Computed values

formula; space group; system; functional; result; measured
O1 Ti3 W1; P4/mmm; -; r2SCAN; formation energy per atom -1.15 eV atom⁻¹; -
cubic SnTe; -; -; HSE06; calculated band gap 0.17 eV; band gap 0.2 eV
Sr2BiBr; R-3m; -; r2SCAN+rVV10; "shear modulus μ 15 GPa; Young's modulus 37 GPa"; -
Ga1 N2 Sc1; Pmc21; -; r2SCAN; "hydrostatic piezoelectric coefficient dh 7.8 pC/N; lowest eigenvalue of the piezoelectric strain tensor d_3jk (field along polar axis 3) -15.6 pC/N; max. piezoelectric shear coefficient d_shear 35.5 pC/N; largest squared coupling factor of the thickness-shear mode 27.2 %"; -
Ba1 Sb1 Sc1; P4/nmm; -; r2SCAN+rVV10; bulk modulus K 37 GPa; -
Y4CoSc3W4O24; P1; -; HSE06; calculated band gap 3.51 eV; -
Ba5 Cs1 Nb2 O18 Ta4; P4/mmm; -; r2SCAN; "variation of reflectance R with polarisation at 633 nm 13 points; a* minus b* in the CIE L*a*b* colour space 42"; -
Al2 Be1 N4 Si1(112) surface; I-4; -; r2SCAN; surface formation energy 2.99 J/m²; -
O12 Sr4 Ta1 Ti3; Im-3m; -; r2SCAN; mean atomic volume 12.3 Å^3/atom; -
In5Ta5O4(CN2)F20; Cm; -; HSE06, of the electrons alone, at long wavelengths; "Δn 0.284; n 1.625"; -
Ge2 Lu1 Sc1; Pmmn; spin-orbit: if heavy; Eliashberg theory (on r2SCAN's linear response, with PBEsol's spin-orbit correction); "Tc (iso. Eliashberg, r2SCAN, incl. any SOC correction) 0.0 K; r2SCAN superconducting critical temperature from the anisotropic Eliashberg equations with any spin–orbit coupling (SOC) correction applied 0.0 K; r2SCAN electron-phonon coupling constant λ including any spin-orbit correction 0.30; α²F-weighted log-average phonon energy from r2SCAN, including any correction for SOC 16.8 meV; γ (r2SCAN, with SOC correction if any) 5.25 mJ/(mol K²); λep⟨(ħω)²⟩ 115 meV²"; -
Fe1 Ni1 Sb2 Zr2; I-42d; temperature: 600, doping: 21; r2SCAN's bands with HSE06's correction to the gap (with spin-orbit coupling); calculated band gap with SOC (negative for band overlap) 0.94 eV; -
Bi1 Mg2 N1(0001) surface; P63/mmc; -; r2SCAN; surface formation energy 0.76 J/m²; -
B4 Be1; I4/m; -; r2SCAN; "ratio of the two largest principal plasma energies (smaller/larger) 0.94; fraction of incident solar radiation absorbed by a flat surface 11 %; T_vis (daylight, 10 nm thick film) 10 %; plasmonic quality factor −ε1/ε2 at 350 nm 1.44; R at 350 nm 77 %; variation of reflectance R with polarisation at 350 nm 9 points"; -
Co2 Li1 Si1(110) surface; Fm-3m; NSP calculation; r2SCAN; electron work function 3.87 eV; -
Rb2 Sn1 Te4; C2/m; -; r2SCAN+rVV10; net magnetization 0.00 Bohr magnetons per atom; -